Computed values

According to r2SCAN+rVV10, Li2In2GeSe6 (Cc) has a lattice constant a of 12.762 Å, a lattice constant b of 7.449 Å, a lattice constant c of 12.694 Å and a cell angle β of 110.04 degrees. Measurements on it find a = 12.723, b = 7.453, c = 12.67 Å (single crystal, 296 K, single-crystal diffraction, on the paper's own axes). According to r2SCANh, SrGa2S4 (Fddd) has a lattice constant a of 12.237 Å, a lattice constant b of 20.578 Å and a lattice constant c of 21.022 Å. As measured, it has a = 12.222, b = 20.501, c = 20.843 Å (orthorhombic layered, single crystal, 293 K, Fddd setting, single-crystal XRD, on the paper's own axes). At the BLYP level, monoclinic Cu2GeS3 (Cc) shows an isotropic shear modulus of 31.1 GPa, an isotropic Young's modulus of 79.3 GPa, an isotropic Poisson's ratio of 0.273, an elastic constant C11 of 111 GPa, an elastic constant C12 of 36.2 GPa and an elastic constant C13 of 29.5 GPa. According to RPBE, tolbachite (CuCl2) has a formation energy of -0.55 eV/atom. Measurements on CuCl2 (C2/m) find a formation enthalpy of -220.1 kJ/mol (298 K). At the r2SCANh level, yttrium gallium garnet (Y3Ga5O12) shows a static dielectric constant of 12.1. Measurements on it find a static permittivity of 12.6 (garnet). At the LAK level, BaGa4Se7 (Pc) shows a lattice constant a of 7.803 Å, a lattice constant b of 6.684 Å, a lattice constant c of 15.109 Å and a cell angle β of 120.96 degrees. As measured, it has a = 7.625, b = 6.511, c = 14.702 Å (X-ray diffraction, on the paper's own axes). At the r2SCANh level, 2-MnP4 (P-1) shows a volume of 14.4 Å³/atom. Experimentally, it has a volume of 14.61 Å³/atom (diffraction). At the BLYP level, Pd2ZrGa (Fm-3m) shows a formation energy of -0.67 eV/atom. At the HSEsol level, trigonal Mg3Bi2 shows a formation energy of -0.34 eV/atom. In the lab, Mg3Bi2 (P-3m1) shows a formation enthalpy of -150 kJ/mol (298 K, thermochemical tables). At the HSEsol level, TmNi2B2C (I4/mmm) shows a formation energy of -0.55 eV/atom. At the LAK level, C15 LaPt2 (Fd-3m) shows a formation energy of -1.09 eV/atom. According to HSEsol, 1T-TiSe2 (P-3m1) has a bulk modulus of 31 GPa. At the revPBE level, Yb2Ni12P7 (P-6) shows a net magnetic moment of 0.00 μB/atom. According to BLYP, Reuss's bound, as under hydrostatic pressure, trippkeite CuAs2O4 (remark: it relaxed far from the starting structure) has a bulk modulus of 2 GPa. According to GGA-PBEsol, K2CuIn3Se6 (C2/c) has a volume of 28.9 Å³/atom. Measurements on it find a volume of 28.88 Å³/atom (293 K, diffraction). At the PBE0 level, cubic BN shows an electronic permittivity of 4.38. As measured, BN (F-43m) has an electronic permittivity of 4.5 (cubic, 300 K). At the r2SCAN+D3 level, NaCl-type BaO shows a lattice constant a of 5.524 Å. In the lab, it shows a = 5.523 Å (face-centred cubic). At the r2SCAN+D4 level, KFeO2 (Pbca) (remark: in its own antiferromagnetic order) shows a net magnetic moment of 0.00 μB/atom. At the GGA-PBEsol level, C15 LaRu2 shows a net magnetic moment of 0.00 μB/atom. At the B3LYP level, B1 LiBr shows a TO phonon at Γ of 91.5 cm⁻¹. As measured, it has a zone-centre TO phonon of 170.9 cm⁻¹ (300 K). At the GGA-PBE level, HfMo2 (Fd-3m) shows a lattice constant a of 7.569 Å. As measured, it has a = 7.555 Å (η, MgCu2 type). According to HSE, hcp Tc (P63/mmc) has a volume of 13.9 Å³/atom. Measurements on Tc (P63/mmc) find a volume of 14.30 Å³/atom (diffraction). According to r²SCAN, Tl3AsS4 fangite has a computed least direct gap of 1.96 eV. Experiment gives it a band gap of 1.8 eV. At the r²SCAN level, Bi2O2Se (I4/mmm) shows a lattice constant a of 3.893 Å and a lattice constant c of 12.287 Å. As measured, it has a = 3.89 Å (body-centred tetragonal layered, X-ray diffraction).